MnAsSe [P21/c]
functional: HISS
largest single-site spin moment (m_max): 2.431 Bohr magnetons

(010) MnBiS2Cl surface [Pnma], film thickness 7.7 Å
functional: r2SCAN
remark: not the ground state
largest single-site spin moment (m_max): 4.449 Bohr magnetons

BaVSnF6 [P1]
functional: PBEsol
largest single-site spin moment (m_max): 2.225 Bohr magnetons

Mg6Ti11BiO30 [P1]
functional: r2SCAN
largest single-site spin moment (m_max): 0.158 Bohr magnetons

(001) NaRuBi2O6 surface [P21/c], film thickness 4.0 Å
functional: r2SCAN
remark: not the ground state
largest single-site spin moment (m_max): 1.651 Bohr magnetons

HfZrVS6, nanosheet
functional: r2SCAN
largest single-site spin moment (m_max): 1.160 Bohr magnetons

Rb2RhCo2S4 [Fmmm]
functional: PBEsol
largest single-site spin moment (m_max): 1.048 Bohr magnetons

thallium manganese chloride (TlMnCl3) [Pnma], (001) slab, film thickness 7.2 Å
functional: r2SCAN+rVV10
largest single-site spin moment (m_max): 4.513 Bohr magnetons

NaCrSe2 [R3m], (11-20) surface, 5.6 Å film
functional: rMS-RPBEl
largest single-site spin moment (m_max): 3.350 Bohr magnetons

α-nickel molybdate
functional: PBEsol+SOC
largest single-site spin moment (m_max): 1.512 Bohr magnetons
maximum on-site orbital magnetic moment (absolute value): 0.149 Bohr magnetons
lab value: ordered moment 1.62 μB (for Ni, 1.5 K, neutron powder diffraction)

Cu3Mo2O9 [P-1], H substituting for O (site 3 of 9), 1 in 18
functional: r2SCAN
largest single-site spin moment (m_max): 0.618 Bohr magnetons

(001) scheelite europium orthovanadate surface, film thickness 5.7 Å
functional: HSE06
largest single-site spin moment (m_max): 5.943 Bohr magnetons

Ti2MnS6 [C2/m]
functional: HSE06
largest single-site spin moment (m_max): 3.355 Bohr magnetons

rock-salt chromium nitride
functional: PBEsol
remark: not the ground state; doubtful: the k-mesh, or the interpolation on it, may be too coarse
largest single-site spin moment (m_max): 1.781 Bohr magnetons
lab value: ordered moment 2.4 μB (for Cr, in the orthorhombic phase below the Néel point, by neutron diffraction)

sodium copper trifluoride (NaCuF3) [Pnma], (001) slab, film thickness 8.1 Å
functional: SOGGA
largest single-site spin moment (m_max): 0.278 Bohr magnetons

(11-20) CsInVCl6 surface [P312], film thickness 6.5 Å
functional: HSE06
remark: not the ground state
largest single-site spin moment (m_max): 2.526 Bohr magnetons